MgZn3O4 (space group Pmm2), -1% biaxial strain in the (001) plane; PBEsol (remark: without LO-TO splitting); highest zone-center phonon frequency 556 cm-1
ordered Sn$_{0.125}$Ge$_{0.125}$Si$_{0.75}$ (space group #1), P1 order with 56% unlike pairs; PBE; energy relative to the Cm order 1.446 meV/atom
Sr$_{2}$HfSnO$_{6}$ (space group #12), at 4.5 GPa; PBE; mean electron effective mass 0.39 m_e
Zn2STe (space group R3m); PBEsol; lattice constant a 4.046 Å; lattice constant c 19.86 Å; density 5.137 g/cm³; mean distance to the nearest neighbour 2.400 Å
Li6Pb5Al (space group P3m1); LDA; density of states within about 0.4 eV of the Fermi level 0.330 states/eV per atom
Ge$_{2}$ZrSiO$_{6}$ (space group #25), on the lattice of Ge2ZrTiO6; r²SCAN; mean electron effective mass 0.42 m_e
CdFe2O4 (space group I41/amd); PBE+U; net magnetic moment 0.00 μB/atom
rock-salt hafnium carbide; LDA; density of states within about 0.2 eV of the Fermi level 0.145 states/eV per atom
ordered Na$_{0.5}$K$_{1.5}$S (space group #227); MACE-MPA-0 (machine-learned potential) (remark: without LO-TO splitting); highest zone-center phonon frequency 204 cm-1
HfNb3N4 (space group Pm-3m); r2SCAN+SOC (remark: doubtful: it includes the strain energy of another functional's geometry); formation energy -1.30 eV/atom
Sn3PbSe2Te2 (space group I4/mmm), +3% biaxial strain in the (001) plane; LDA; volume 30.0 Å³/atom
HfTa2C3 (space group P-3m1), -1.5% uniaxial strain along [1-100]; PBEsol; mean transverse strain 0.367 %
Zr$_{2}$GeSiO$_{8}$ (space group #82); PBE; volume 10.4 Å³/atom
Cd$_{3}$HgTe$_{2}$Se$_{2}$ (space group #6); PBEsol; formation energy -0.37 eV/atom
ZrSiO (space group P4/nmm); r2SCAN+rVV10; density of states within about 0.2 eV of the Fermi level 0.164 states/eV per atom
Zr5WN6 (space group C2/m); PBE (remark: doubtful: it includes the strain energy of another functional's geometry); formation energy -1.44 eV/atom
Co$_{4}$VZrSi$_{4}$ (space group #12); LDA; density of states within about 0.2 eV of the Fermi level 0.615 states/eV per atom; largest spin moment on one atom 0.000 μB
TiTa$_{2}$NbO$_{8}$ (space group #71), +1% uniaxial strain along [100]; PBEsol; density of states within about 0.4 eV of the Fermi level 0.545 states/eV per atom; energy relative to the unstrained cell 0.714 meV/atom; uniaxial stress, positive in tension 1.974 GPa
Sc2YN3 (space group P-3m1); PBE; bulk modulus 182 GPa
InGa$_{5}$P$_{6}$ (space group #8); HSE06@PBE; theoretical band gap 2.15 eV
BaTiO$_{2}$S (space group #6), -2.4% uniaxial strain along [010], other dimensions held; PBE; hole mass (harmonic mean over directions) 0.696 m_e; energy relative to the unstrained cell 5.213 meV/atom; uniaxial stress, positive in tension -3.640 GPa
CrV$_{3}$O$_{6}$ (space group #146); BLYP; volume 10.3 Å³/atom
NiCoSi$_{4}$ (space group #166); PBE; volume 13.0 Å³/atom
Pb5SnS4Se2 (space group C2/m); PBEsol; theoretical smallest direct gap 0.164 eV
Mo4SSe5Te2 (space group Pm), -0.75% uniaxial strain along [010]; LDA; hole mass (harmonic mean over directions) 1.063 m_e
ScCu$_{2}$InO$_{4}$ (space group #12), -1.5% uniaxial strain along [001]; PBEsol; theoretical band gap 1.17 eV
IrCuAl2 (space group Cmmm); LAK; density of states within about 0.4 eV of the Fermi level 0.360 states/eV per atom
Bi4P2Te5Se (space group P3m1); PBEsol; theoretical band gap 0.00 eV
Ti₂WNbO₈ (space group Pm, no. 6), +2.4% biaxial strain in the (100) plane; PET-OMat-S (machine-learned potential); energy relative to the unstrained cell 9.110 meV/atom; mean in-plane stress, positive in tension 5.229 GPa
Ru11Rh (space group Amm2), -1.2% biaxial strain in the (010) plane; r²SCAN; density of states within about 0.4 eV of the Fermi level 0.785 states/eV per atom; mean in-plane stress, positive in tension -8.719 GPa
fluorite cadmium fluoride (space group #225), at 4 GPa; r²SCAN; volume 12.7 Å³/atom; vs experiment: CdF2 (Fm-3m) at ambient pressure: volume 13.03 Å³/atom (diffraction)
MnNiP$_{2}$S$_{6}$, nanosheet, +2% uniaxial strain along a shortest lattice vector; PBE; ionization energy 5.35 eV